Computed values

Formula	Space group	System	Functional	Remark	Result	observed
Zn3WN4	P63mc	-	HSE06 hybrid DFT	-	bandgap calculated with spin–orbit coupling (SOC) 3.93 eV; energy relative to competing phases -121 meV atom⁻¹	Zn3WN4 (Pmn21): band gap = 4.0 eV (powder, diffuse reflectance)
cubic Nb3Al2C	P4132, No. 213	(310)-oriented surface	r2SCAN meta-GGA	-	WF 4.13 eV	-
BeGeP2	Pna21	interstitial H	the study of a defect (r2SCAN, against HSE06's band edges)	-	defect formation energy E_f (EF at midgap, most favorable chemical potentials) 2.00 eV	-
monoclinic Al2W3N6	Cm, No. 8	-	r2SCAN meta-GGA	-	modulus of rigidity 173 GPa; tensile modulus 427 GPa	-
rhombohedral BaMn15S16	R-3m, No. 166	-	HSE06 hybrid DFT	-	V/N 18.5 Å³ per atom	-
trigonal ZrTe2	P-3c1, No. 165	-	r2SCAN+rVV10	-	ΔHf -1.03 eV atom⁻¹	ZrTe2 (P-3m1): formation enthalpy = -1.016 eV/atom (powder, 298.15 K, fluorine combustion calorimetry)
hexagonal RbSc9Zr4O2	P-6m2, No. 187	-	r2SCAN meta-GGA	the magnetic order is undecided	magnetic moment per atom 0.18 μB per atom	-
Mg2Ti3N2	P63/mmc	(0001) surface	r2SCAN meta-GGA	-	adsorption energy of the undissociated H2O molecule with the r²SCAN meta-GGA -0.37 eV	-
K4LiIrSn9	I4mm	-	DFT (PBEsol)	-	calculated smallest direct gap 0.72 eV	-
monoclinic Sr8Mn7TaSe8O48	C2, No. 5	-	r2SCAN+U	the magnetic order is undecided	magnetic moment per atom 0.06 μB per atom	-
Sc2ZrRu2Zn2	I4/mmm	-	DFT (PBEsol)	-	ΔHf -0.47 eV atom⁻¹	-
monoclinic Al3H6B2C3P5O20	P21, No. 4	-	HSE06 hybrid DFT	-	calculated band gap 6.72 eV	-